Computed values

compound  space group  case  expt.  method  result
La2Cu5Ga3(130) surface  Ibam, #72  -  -  DFT-r2SCAN  γ_surf 1.18 J/m^2
TcPd2  Immm, #71  -  -  DFT-r2SCAN  maximum local magnetic moment 1.15 μB; magnetization 0.00 T; Fermi-level spin polarization magnitude 0.00 %; energy change from FM to the most stable non-FM ordering -17 meV per magnetic atom
CdAl4Sb4S  Cm  -  -  DFT-HSE06  computed band gap E_g 0.06 eV
Be3As2  I41/acd  no spin  -  r2SCAN+rVV10  heat of formation -0.17 eV atom⁻¹
K2Cu5Te5  Cmcm  (021) surface  -  DFT-r2SCAN  γ_surf 0.24 J/m^2
chalcopyrite CuBS2  -  -  band gap 3.61 eV (powder, UV-Vis diffuse reflectance)  DFT-HSE06  computed band gap E_g 2.74 eV
In2(CN2)3(01-12) surface  R-3c, #167  -  -  r2SCAN+rVV10  ionisation energy 6.64 eV
C22F14  C2/m, #12  -  -  r2SCAN+rVV10  shear modulus 8 GPa; Young's modulus (Y) 21 GPa
Sr2SnO4  Cmce, #64  -  optical gap 4.6 eV (roughly, at an unstated temperature, by optical absorption)  DD-r2SCANH with spin-orbit coupling  computed band gap E_g 5.99 eV
Y2Ge2O7  C2/m, #12  -  -  DFT-HSE06  computed E_g^dir 5.86 eV
SrLaIn(10-12) surface  P6_3/mmc, #194  -  -  DFT-r2SCAN  workfunction 2.91 eV
ordered ZnTe0.2Se0.8  I-4m2, #119  -  -  DFT-r2SCAN  shear modulus 29 GPa; Young's modulus (Y) 75 GPa